Computed values

monoclinic ordered Mg0.25Zn0.75Se0.25Te0.75 in Cm, (010) surface plane, 8.5 Å thick film; PBEsol; surface formation energy: 0.3 J/m^2
orthorhombic Mn2Pt6Ni in Fmmm, (010) surface plane, 11.3 Å thick film; PBEsol+DMFT (remark: not the ground state); largest local d moment surviving at long times in the paramagnet: 3.706 μ_B; highest instantaneous on-site magnetic moment of the d electrons: 3.854 μ_B
tetragonal ZrTa2Al4 in I4/mmm, (101) surface plane, 4.2 Å thick film; LDA; D(E) averaged from about 0.2 eV below to about 0.2 eV above E_F: 0.929 states/eV per atom
orthorhombic silicon monoselenide (SiSe) in Cmc21; TPSSh; calculated energy gap: 1.0 eV
Ir2In3, (0001) film, about 11 Å thick; v2-sregTM; D(E) averaged from about 0.2 eV below to about 0.2 eV above E_F: 0.548 states/eV per atom
L21 TiFe2Si, (110) surface plane, 4.0 Å thick film; LDA (remark: doubtful); E_vac − E_F: 4.4 eV
TiRhPdCu in Pmmm; optPBE-vdW; D(E) averaged from about 0.4 eV below to about 0.4 eV above E_F: 0.442 states/eV per atom
orthorhombic In4Ga2PAs5 in Pmm2, Vac_As× center (site 5 of 5), pure-element reservoirs, 24-atom supercell; LDA (remark: doubtful: it includes the strain energy of another functional's geometry); formation energy E_f: 2.5 eV
cubic CrIrGa2 in Fm-3m, (110) surface plane, 8.5 Å thick film; PBEsol; calculated energy gap: 0.0 eV
triclinic Mg3MnSn2Br18 in P-1; r2SCAN; ΔH_f: -1.1 eV per atom
Cr3Fe2Al6 in Immm; PBEsol; calculated density: 4.726 g/cm^3; mean nearest-neighbour (NN) spacing: 2.510 Å; a-axis lattice constant: 4.188 Å; b-axis lattice constant: 5.733 Å; lattice parameter c: 12.57 Å; mean separation ⟨d⟩ between iron and its 8 closest neighbors: 2.553 Å
triclinic ordered Cd0.375Zn0.625Te in P1, As_Te center (site 7 of 8), on 1 of 16 sublattice sites; PBEsol; substitution energy E_sub: 1.1 eV
SnPbGe5Se5Te2 in Imm2; SCAN+rVV10 (remark: doubtful: it includes the strain energy of another functional's geometry); ΔE_mix vs. Imm2 Sn2Ge5Se5Te2 and Imm2 Pb2Ge5Se5Te2: 0.401 meV/atom
L12 Au3Cu; PBEsol; a-axis lattice constant: 3.975 Å; calculated density: 17.30 g/cm^3; mean nearest-neighbour (NN) spacing: 2.811 Å; shortest nearest-neighbor distance: 2.811 Å; vs measured: a = 4.088 Å (diffraction)
monoclinic palladium sulfate (PdSO4) in C2/c, P_O center (site 2 of 2), on 1 of 32 sublattice sites; WC; net spin magnetisation per cell: 1 μ_B; maximum local spin moment: 0.610 μ_B
monoclinic Y6Pd3In22Sn2 in P2, distant dopant pair; PBEsol; D(E) averaged from about 0.4 eV below to about 0.4 eV above E_F: 0.401 states/eV per atom; pair interaction energy (negative = attractive): 0.257 eV
tetragonal NbSn2 in I4/mcm, (101) surface plane, 10.8 Å thick film; PBEsol; D(E) averaged from about 0.2 eV below to about 0.2 eV above E_F: 0.675 states/eV per atom
orthorhombic ordered Ta0.5Nb1.5C in Pmn21, Nb_Ta× center, pure-element reservoirs, 24-atom supercell; r2SCAN; formation energy E_f: 0.2 eV
rhombohedral dichromium carbide (Cr2C) in R-3m, (11-20) surface plane, 6.9 Å thick film; r2SCAN (remark: doubtful); E_vac − E_F: 4.2 eV
monoclinic Mg6InGa5 in C2/m, (010) surface plane, 6.4 Å thick film; PBEsol; surface formation energy: 0.8 J/m^2
Pt3Sn2 in Cmcm, neutral Pt vacancy (9-fold site), 30-atom cell; r²SCAN+D3(BJ)-ATM; D(E) averaged from about 0.4 eV below to about 0.4 eV above E_F: 0.358 states/eV per atom
tetragonal Zr2Ti2PdAu in I-4m2; r2SCAN; ΔH_f: -0.4 eV per atom
LaY3Au2 in P4/mmm; r2SCAN; calculated energy gap: 0.0 eV
monoclinic Zr4PtZn in C2/m, (100) surface plane, 16.3 Å thick film; PBEsol; mean nearest-neighbour (NN) spacing: 2.832 Å; film thickness (nucleus to nucleus): 14.18 Å; shortest nearest-neighbor distance: 2.747 Å
CdCo2F6 in P-31m, Al substituting for Co, 1 in 6; PBEsol+DMFT; largest local d moment surviving at long times in the paramagnet: 2.940 μ_B; highest instantaneous on-site magnetic moment of the d electrons: 2.950 μ_B
monoclinic Sc2Zn2Sn in C2/m; vdW-DF2; calculated energy gap: 0.0 eV
delafossite copper aluminum oxide in R-3m, Fe_Al center, on 1 of 16 sublattice sites; HLE17; net spin magnetisation per cell: 4.991 μ_B; maximum local spin moment: 3.994 μ_B
NdAsO4 in I41/a, (001) surface, 5.7 Å film; r²SCAN+SOC; ionization energy: 6.7 eV
orthorhombic Hf3TaN4 in Pmm2; HISS; D(E) averaged from about 0.4 eV below to about 0.4 eV above E_F: 0.261 states/eV per atom
trigonal CsMnBiCl6 in P312; r2SCAN; net magnetization: 0.6 μB/atom
Mg3ZnCd2S4Se2 in P1; r2SCAN; calculated density: 3.743 g/cm^3; mean nearest-neighbour (NN) spacing: 2.439 Å; a-axis lattice constant: 6.616 Å; b-axis lattice constant: 7.065 Å; lattice parameter c: 7.096 Å; mean separation ⟨d⟩ between magnesium and its 4 closest neighbors: 2.473 Å
tetragonal TaW2Mo3 in P4/mmm, vanadium at the Ta position, on 1 of 4 sublattice sites; r²SCAN-L; D(E) averaged from about 0.4 eV below to about 0.4 eV above E_F: 0.500 states/eV per atom